Simulation summary

At the WC level, Ga2Te5 (space group I4/m) shows a volume of 30.6 Å³ per atom.

According to LAK, AgGeLaSr (space group F-43m, #216) has a volume of 29.1 Å³ per atom.

According to r²SCAN, ilmenite-type O3SnZn ((0001) in-plane biaxial strain of +1.5%) has a volume of 11.6 Å³ per atom.

At the PET-MAD-S 1.6 (machine-learned potential) level, As4HfPt4Ti2 (space group I-42m, #121) shows a volume of 19.8 Å³ per atom.

According to r²SCAN+SOC, NaLi2AsBr6 (space group R-3) has a volume of 27.1 Å³ per atom.

At the optB88-vdW level, Al3GaP3Sb (space group Cm, #8) (P = 4 GPa) shows a volume of 21.8 Å³ per atom.

According to N12, brookite O2Ti has a volume of 10.6 Å³ per atom. In the lab, it shows a volume of 10.72 Å³/atom (diffraction).

According to PET-OMAD-S (machine-learned potential), Ga3N4Ti (space group Pm-3m, #221) has a volume of 9.5 Å³ per atom.

According to PET-MAD-S 1.6 (machine-learned potential), Ca2FN2 (space group C2/c, #15) has a volume of 14.7 Å³ per atom.

According to PET-MAD-S 1.6 (machine-learned potential), AuCd2Pd (space group Fmmm, #69) has a volume of 17.7 Å³ per atom.

According to HSE, Al2CoFe (space group Fm-3m, #225) (P = 10 GPa) has a volume of 10.7 Å³ per atom.

According to PET-OMat-S (machine-learned potential), Al2GaN4Sc (space group Cmmm, #65) (uniaxial strain ε = +2.4% along [100]) has a volume of 9.8 Å³ per atom.

At the r²SCAN level, HfNbTa2Ge2 (space group Cmcm) (at 5 GPa) shows a volume of 17.3 Å³ per atom.

According to r²SCAN-L, β-cristobalite-type GeO2 (space group I-42d, #122) (uniaxial strain ε = +2.4% along [001]) has a volume of 15.8 Å³ per atom. Experimentally, unstrained GeO2 (P42/mnm) has a volume of 9.26 Å³/atom (diffraction).

At the GGA-PBEsol level, AlN2STi4 (space group P-6m2, #187) shows a volume of 12.4 Å³ per atom.

At the vdW-DF2 level, TlMgInCl6 (space group P312) shows a volume of 30.4 Å³ per atom.

According to GGA-PBEsol, Co2DyTi2 (space group I4/mmm, #139) has a volume of 16.3 Å³ per atom.

At the GGA-PBEsol level, In2Al2AsP3 (space group P-4m2) shows a volume of 23.4 Å³ per atom.

At the r²SCAN+rVV10 level, Al2BaO4 (space group P6_322, #182) shows a volume of 14.7 Å³ per atom. When it is measured, the volume is 14.88 Å³/atom (diffraction).

At the LCBOP (force field) level, cubic diamond (C) shows a volume of 5.7 Å³ per atom. Experimentally, it has a volume of 5.67 Å³/atom (diffraction).

At the HSE level, Ni2RhTi3 (space group P4/mmm, #123) shows a volume of 13.9 Å³ per atom.

At the HISS level, Co2NiCu3Sn6 (space group R-3) shows a volume of 17.4 Å³ per atom.

According to PET-MAD-S 1.6+D3(BJ) (machine-learned potential), HfS2Se2Zr (space group Cm, #8) (uniaxial strain ε = +1% along [010]) has a volume of 24.0 Å³ per atom.

At the MS-PBEl level, Pb3Si5 (space group R3m, #160) shows a volume of 27.3 Å³ per atom.